Calculations on AlN in Fm-3m (-1.5% biaxial strain in the (110) plane) with r2SCAN (remark: without LO-TO splitting) yield a highest Γ-point phonon frequency of 520 cm⁻¹. When AlN (F-43m) is measured, the highest zone-centre phonon is 646 cm⁻¹ (film, infrared spectroscopic ellipsometry).